monoclinic YScN<sub>2</sub> [No. 12], -0.8% uniaxial strain along [100] by PW91 => V/N 13.1 A^3/atom
cubic ZrO2 [Fm-3m] by DFT (PBEsol) => bulk modulus B<sub>0</sub> 255 GPa; vs lab value: ZrO2 (cubic, Fm-3m): bulk modulus = 239 GPa (film, nanostructure, nanocrystalline, 5-10 nm grains, stabilizer-free, derived from indentation, nanoindentation)
B2AsN [P-4m2] by WC => computed E<sub>g</sub> 0.00 eV
triclinic Cs<sub>4</sub>NiO<sub>3</sub> [No. 2] by DFT (r2SCAN) => net magnetic moment μ 0.25 μ_B/atom
cubic Ga<sub>3</sub>AlN<sub>4</sub> [No. 215], -0.5% uniaxial strain along [111] by DFT (PBEsol) => ΔE vs. the undeformed cell 0.345 meV atom⁻¹, axial stress under uniaxial loading (tensile positive) -1.867 GPa
trigonal Ge<sub>2</sub>Si<sub>3</sub>C<sub>5</sub> [No. 156], -3% biaxial strain in the (0001) plane by HSE06@PBE => computed E<sub>g</sub> 2.45 eV
tetragonal Fe<sub>2</sub>PdNi [No. 123] by EAM (force field) => elastic stiffness constant C<sub>44</sub> 77.62 GPa, isotropic Poisson ratio (VRH) 0.356
M'-YTaO<sub>4</sub> [No. 13], +2% uniaxial strain along [010] by PET-OMat-S (machine-learned potential) => V/N 12.8 A^3/atom; vs lab value: unstrained YTaO4 (P2/c): volume = 12.21 Å³/atom (diffraction)
tetragonal perovskite PbTiO<sub>3</sub>, -1.2% biaxial strain in the (110) plane by PET-MAD-S 1.6 (machine-learned potential) (remark: doubtful: it relaxed to a cell whose proportions differ from the given one's by over 8%) => ΔE vs. the undeformed cell 2.170 meV atom⁻¹, average in-plane stress (tensile positive) -2.264 GPa
trigonal CrTiHfN<sub>3</sub> [No. 156], +2.4% uniaxial strain along [0001] by DFT (PBEsol) => net magnetic moment μ 0.00 μ_B/atom
cubic Hg<sub>4</sub>Se<sub>3</sub>S [No. 215], +1.2% biaxial strain in the (001) plane by PBE+D3(BJ) => ΔE vs. the undeformed cell 0.713 meV atom⁻¹, average in-plane stress (tensile positive) 0.350 GPa
rhombohedral GeSi<sub>4</sub> [No. 166] by RPBE => V/N 21.7 A^3/atom